Al2CS (R3m), (0001)-plane biaxial strain: -3% by MACE-MPA-0+D3(BJ) (machine-learned potential) => cell volume per atom 14.4 Å3/atom
CoNi3GeSi3 (Pm), +2% biaxial strain in the (010) plane by WC => density of states within about 0.2 eV of the Fermi energy 0.303 states/eV per atom
GePbCSn (P-4m2), -1.6% biaxial strain in the (001) plane by PBE+D3(BJ) (remark: doubtful) => density of states within about 0.2 eV of the Fermi energy 0.229 states/eV per atom, strain-induced change in total energy 3.059 meV per atom
HfZr2VN2 (Amm2) by PBEsol => formation energy from the elements -1.26 eV per atom
hexagonal diamond elemental silicon (P63/mmc) by LDA => cell volume per atom 19.8 Å3/atom; vs experiment: Si (Fd-3m): volume = 20.02 Å³/atom (298 K, diffraction)
CsPbI2Br perovskite (P4/mmm) by r2SCAN => calculated smallest direct gap 1.754 eV
SnSO5 (Pnma) by SevenNet-0 (machine-learned potential) => formation energy from the elements -1.30 eV per atom
CdMg7S6Te2 (P3m1) by PBEsol => cell volume per atom 25.2 Å3/atom
Ga4NPSb2 (R3m), at 1 GPa by MACE-MPA-0 (machine-learned potential) => cell volume per atom 22.4 Å3/atom
Mg14VGa (Amm2) by r2SCAN => total magnetic moment per atom 0.22 μ_B/atom
RuNiCoAl2 (I4mm) by MACE-MPA-0 (machine-learned potential) => B0 164 GPa
SrGeTeO6 (P312) by r2SCAN => cell volume per atom 13.5 Å3/atom; vs experiment: volume = 13.34 Å³/atom (diffraction)
elpasolite Cs2NaBiF6 (Fm-3m) by LDA => polycrystalline shear modulus in the Voigt-Reuss-Hill approximation 22.99 GPa, polycrystalline Young's modulus (Hill) 59.42 GPa, elastic constant C11 94.03 GPa, elastic constant C12 24.53 GPa, elastic constant C44 17.33 GPa
Ga2Al4SbAs5 (P3m1) by PET-OMat-S (machine-learned potential) => min. optical phonon freq. at Γ (imag. as negative) 36.43 cm^-1
GaCu2InO4 (P2/m) by MACE-MPA-0 (machine-learned potential) => polycrystalline shear modulus in the Voigt-Reuss-Hill approximation 46.07 GPa, polycrystalline Young's modulus (Hill) 123.5 GPa, VRH Poisson's ratio 0.340, polycrystalline longitudinal elastic wave velocity vl 5.609 km s⁻¹, vt (polycrystal) 2.761 km s⁻¹, Debye temperature from elastic wave velocities 393.5 K
SnGeO4 (Cmmm), (001)-plane biaxial strain: +1% by PBEsol => strain-induced change in total energy 2.056 meV per atom, average in-plane stress (tensile positive) 3.262 GPa
Cu2InAlO5 (P63/mmc) by PBEsol => cell volume per atom 11.2 Å3/atom
CuScSn2O6 (R3) by rigid-ion Morse (force field) (remark: without LO-TO splitting) => highest-frequency Γ mode without LO–TO splitting 775 cm^-1
Sc3Ru2 (P63/m), in the Lu3Ru2 lattice by r2SCAN => calculated band gap 0.00 eV
MgZn5O6 (P3m1), (10-10)-plane biaxial strain: +1.5% by PBEsol => strain-induced change in total energy 2.921 meV per atom, average in-plane stress (tensile positive) 2.769 GPa
MnSnTa2O8 (C2/m), +1.6% biaxial strain in the (100) plane by PBE => cell volume per atom 15.5 Å3/atom
K3AgCr2O8 (P-3m1) by r2SCAN (remark: doubtful: it includes the strain energy of another functional's geometry) => formation energy from the elements -1.86 eV per atom
tritin tetranitride (Sn3N4) (I-43d) by SevenNet-l3i5 (machine-learned potential) => formation energy from the elements 0.29 eV per atom
löllingite-type ruthenium diarsenide, (001)-plane biaxial strain: +1% by SevenNet-l3i5+D3(BJ) (machine-learned potential) (remark: without LO-TO splitting) => highest-frequency Γ mode without LO–TO splitting 298 cm^-1